Simulation summary

* CrCl3 (R-3): PBE calculated energy gap 1.72 eV; vs measured: CrCl3 (monoclinic layered, C2/m): optical gap = 3.1 eV (optical transmission)
* Tl2CuNiCl6 (I4/mmm): r2SCAN+U density 5.30 g/cm³, E_hull (compound itself excluded from the hull) 37 meV/atom